DFT results

crystal  space group  case  method  remark  result  expt.
HCrO2  No. 63  -  r2SCAN+rVV10  -  magnetic moment per atom 0.75 μ_B/atom  -
SnGe2Si3N8  C2/m  -  DFT (LDA)  doubtful: it includes the strain energy of another functional's geometry  ΔE_f -0.66 eV per atom  -
Mo3WS8  -  sheet, +4.5% uniaxial strain along a shortest lattice vector, other dimensions held  DFT (PBEsol)  -  direction-averaged hole mass m_h (harmonic mean) 2.176 m_e; strain energy 22.40 meV per atom; uniaxial stress as force per unit width (positive for tension) 5.445 N/m  -
Cd6SeSTe4  No. 143  -2.4% uniaxial strain along [1-100]  PET-OMAD-S (machine-learned potential)  -  strain energy 2.208 meV per atom; uniaxial stress (tension positive) -0.948 GPa  -
GeSi3O8  No. 5  +1.2% biaxial strain in the (001) plane  HSE06@PBE  -  calculated bandgap energy 6.79 eV  -
Co2Li9Ca  No. 191  -  DFT (PBE)  -  magnetic moment per atom 0.25 μ_B/atom  -
Zn2SeTe  No. 160  -2% biaxial strain in the (0001) plane  HSE06@PBE  -  calculated bandgap energy 1.25 eV  unstrained ZnSe0.5Te0.5 (alloy, F-43m): band gap 2.3 eV
Hf2NbCN2  Imm2  -  PET-OMat-S (machine-learned potential)  -  shear modulus (VRH average) 146.0 GPa; Young's modulus E in the Hill approximation 367.5 GPa; Poisson's ratio (Hill) 0.258; polycrystalline longitudinal sound velocity 6.220 km s⁻¹; S-wave velocity of the polycrystalline material 3.552 km s⁻¹; Debye temperature Θ_D from the average sound velocity 517.4 K  -
Ti3CN2  No. 11  -  DFT (PBE)  -  mean atomic volume 9.8 A^3/atom  -
AlBaGeH  No. 156  on the lattice of SrAlGeH  DFT (PBEsol)  without LO-TO splitting  highest-frequency Γ mode without LO–TO splitting 1255 cm^-1  unstrained AlBaGeH (P3m1): highest zone-centre phonon 1250 cm⁻¹ (powder, infrared and inelastic neutron scattering)
CuAu-ordered InGaP2  P-4m2  -  hybrid DFT (HSE06)  -  calculated smallest valence-to-conduction band gap at the same k-point 2.007 eV  InGaP2 (alloy, F-43m): band gap 1.9 eV (295 K)
Ga4PAs3  No. 7  +2% biaxial strain in the (010) plane  DFT (PBEsol)  -  direction-averaged hole mass m_h (harmonic mean) 0.071 m_e; strain energy 8.149 meV per atom; mean biaxial stress (tension positive) 3.026 GPa  -
NiZnRb2Cl6  No. 164  -  SevenNet-l3i5 (machine-learned potential)  -  ΔE_f -1.36 eV per atom  -
BiSb3S6  -  sheet, on the lattice of BiSb3Se6  r2SCAN+rVV10  doubtful  IP 6.17 eV  -
antifluorite Li2O  -  +1% biaxial strain in the (111) plane  PBE+D3(BJ)  without LO-TO splitting  highest-frequency Γ mode without LO–TO splitting 552 cm^-1  unstrained Li2O (antifluorite, Fm-3m): highest zone-centre phonon 520 cm⁻¹ (powder, Raman spectroscopy)
cristobalite-like BPO4  -  +1% uniaxial strain along [100], other dimensions held  DFT (PBE)  -  m_e* 0.58 m_e  -